First-principles data

When RbAgO2 (Pmmm) is calculated with r²SCAN, the compression modulus is 51 GPa. We ran r²SCAN on Ba2Mg2SiGe (Pmc21) and found that its compression modulus is 34 GPa. We ran SevenNet-0 (machine-learned potential) on Y2Sc4AlIn3N10 (C2) and found that its compression modulus is 172 GPa. When H3SBr (R3m) is calculated with HSE06+D3, the compression modulus is 13 GPa. When GaB4P4Sb (I-4) is calculated with PET-OMAD-S (machine-learned potential), the compression modulus is 131 GPa. We ran r²SCAN on Sr2AgAuBi2 (P-4m2) and found that its compression modulus is 46 GPa. We ran PBEsol on Mg4Pt3 (R-3m) and found that its compression modulus is 101 GPa. When Mg2GaPN4 (Pmn21) is calculated with SevenNet-l3i5 (machine-learned potential), the compression modulus is 149 GPa. When stannite-type CuZn2InS4 is calculated with PET-OMat-S (machine-learned potential), the compression modulus is 67 GPa. When Li2Cu6ZrTiTe8 (F-43m) is calculated with PET-MAD-S 1.6 (machine-learned potential), the compression modulus is 39 GPa. We ran PET-OMat-S (machine-learned potential) on ZrW2O8 (C2/m) and found that its compression modulus is 52 GPa. As measured, ZrW2O8 (alpha, cubic, P213) has a bulk modulus of 74.5 GPa (300 K, resonant ultrasound). We ran PBEsol on VPtGa (I4mm) and found that its compression modulus is 203 GPa. We ran r²SCAN on BeCdGe2As4 (I-4) and found that its compression modulus is 69 GPa. When BaMgAg2In (I-4m2) is calculated with PBEsol, the compression modulus is 48 GPa. We ran PBEsol on BaSr2Fe2SnO9 (P-3m1) and found that its compression modulus is 149 GPa. When Ba2Sr8Mg (C2/m) is calculated with PBEsol, the compression modulus is 12 GPa.